DFT results

[DFT (r2SCAN)] ScBiSbInO6 [R3], at a pressure of 8 GPa: volume per atom = 13.2 Å^3/atom
[vdW-DF3-opt2] SrPtCuZn [R3m]: volume per atom = 21.0 Å^3/atom
[HSEsol] PtPdW [Cmcm], +3.6% (100) biaxial strain: volume per atom = 15.3 Å^3/atom
[DFT-PBEsol] zinc-blende BP [F-43m], -1.6% uniaxial strain along [001]: volume per atom = 11.4 Å^3/atom; vs experiment: unstrained BP (F-43m): volume 11.68 Å³/atom (diffraction)
[DFT (r2SCAN)] Pd2TiSb [P4/mmm]: volume per atom = 16.7 Å^3/atom
[DFT (r2SCAN)] BaN3Cl [P21/m]: volume per atom = 19.4 Å^3/atom
[hybrid DFT (HSE06)] Hg4CdS2Se3 [Imm2]: volume per atom = 27.9 Å^3/atom
[MS-PBEl] PtRhHf [Imm2]: volume per atom = 16.2 Å^3/atom